Computed values

According to DFT-LDA, InB5P6 [Amm2, no. 38] (remark: doubtful: it includes the strain energy of another functional's geometry) has a ΔEf of 0.34 eV atom⁻¹.

According to PET-MAD-S 1.6 (machine-learned potential), Sn3Ge4SeTe6 [Cm, no. 8] has a ΔEf of -0.15 eV atom⁻¹.

According to optB88-vdW, intermetallic V3PdCd8 [P4/mmm, no. 123] (remark: not the ground state; doubtful: it includes the strain energy of another functional's geometry) has a ΔEf of 0.16 eV atom⁻¹.

At the MACE-MPA-0 (machine-learned potential) level, Mg2ZnO3 (magnesium zinc oxide) [P3m1, no. 156] (P3m1 site ordering, fraction of unlike pairs = 33%) shows a ΔEf of -2.37 eV atom⁻¹.

According to DFT (PBE), Pb2Mg3As2O2 [I4/mmm] (remark: doubtful: it includes the strain energy of another functional's geometry) has a ΔEf of -0.93 eV atom⁻¹.

At the DFT (PBE) level, Ba8Sb2AsP [Amm2, no. 38] shows a ΔEf of -0.80 eV atom⁻¹.

According to DFT (PBE), GaInPSb [Pmm2, no. 25] has a ΔEf of -0.16 eV atom⁻¹.

At the MACE-MPA-0 (machine-learned potential) level, Pb2ZrSnO6 [Amm2] shows a ΔEf of -2.06 eV atom⁻¹.

According to r2SCAN meta-GGA, intermetallic CoRh4Al5 [P4/m, no. 83] (remark: doubtful: it includes the strain energy of another functional's geometry) has a ΔEf of -1.04 eV atom⁻¹.

At the r2SCAN meta-GGA level, Sn4S5Se3 [Pm, no. 6] (remark: doubtful: it includes the strain energy of another functional's geometry) shows a ΔEf of -0.46 eV atom⁻¹.

According to r2SCAN meta-GGA, Li3Te4TaO12 [P1, no. 1] (remark: doubtful: it includes the strain energy of another functional's geometry) has a ΔEf of -1.71 eV atom⁻¹.

Measurements on NaMgF3 (Pnma) find a formation enthalpy of -1702 kJ/mol (powder, 298 K, precipitation calorimetry). According to SevenNet-l3i5 (machine-learned potential), NaMgF3 (sodium magnesium fluoride) [Cmcm, no. 63] has a ΔEf of -3.25 eV atom⁻¹.